Calculated properties

Calculations on tetragonal Sr2LaIr8Ge6Si2Bi (space group P4/mmm) with r2SCAN yield a magnetic moment per atom of 0.00 Bohr magnetons per atom.

With r2SCAN, we obtain for tetragonal Au2CuTi2 (space group I4/mmm) a magnetic moment per atom of 0.00 Bohr magnetons per atom.

With r2SCAN, we obtain for orthorhombic Ti3O (space group Cmmm) a magnetic moment per atom of 0.00 Bohr magnetons per atom.

Calculations on LiCuVO4 (space group Imma) with r2SCAN yield a magnetic moment per atom of 0.00 Bohr magnetons per atom. As measured, it has a saturation moment per atom of 0.1643 μB (single crystal, in a saturating field, along c, 1.3 K, pulsed-field magnetisation).

With HSE06+D3, we obtain for rhombohedral ordered In0.5Al1.5S3 (space group R3m) a magnetic moment per atom of 0.00 Bohr magnetons per atom.

With HSE06, we obtain for Ag3BeAlSi4O12 (space group Cc) a magnetic moment per atom of 0.00 Bohr magnetons per atom.

With r2SCAN, we obtain for orthorhombic Al2GaAgP2S2 (space group Pmc2_1) a magnetic moment per atom of 0.00 Bohr magnetons per atom.

With r2SCAN, we obtain for rhombohedral TcIn22Sc8CdS48 (space group R3) (remark: the magnetic order is undecided) a magnetic moment per atom of 0.04 Bohr magnetons per atom.

Calculations on rhombohedral Ir3Te6S2 (space group R-3) with r2SCAN (remark: the magnetic order is undecided) yield a magnetic moment per atom of 0.08 Bohr magnetons per atom.

Calculations on Ba4Ag3Si20 (space group Pm-3n) with r2SCAN yield a magnetic moment per atom of 0.00 Bohr magnetons per atom.

With PBEsol, we obtain for monoclinic Ta3InCdHgTl2O14 (space group C2/c) a magnetic moment per atom of 0.00 Bohr magnetons per atom.

Calculations on tetragonal Ni2Sm2Si2Br (space group P-4m2) with r2SCAN (remark: 4f moments left out) yield a magnetic moment per atom of 0.00 Bohr magnetons per atom.

With r2SCAN, we obtain for monoclinic Sn2AgK3O6 (space group P2_1) a magnetic moment per atom of 0.00 Bohr magnetons per atom.

With r2SCAN+U, we obtain for PbV2O7 (space group C2) a magnetic moment per atom of 0.00 Bohr magnetons per atom.

Calculations on Hf3Al (space group I4/mmm) with r2SCAN yield a magnetic moment per atom of 0.00 Bohr magnetons per atom.

Calculations on tetragonal Cd4Ni4FeMn2 (space group P4/mmm) with r2SCAN yield a magnetic moment per atom of 1.13 Bohr magnetons per atom.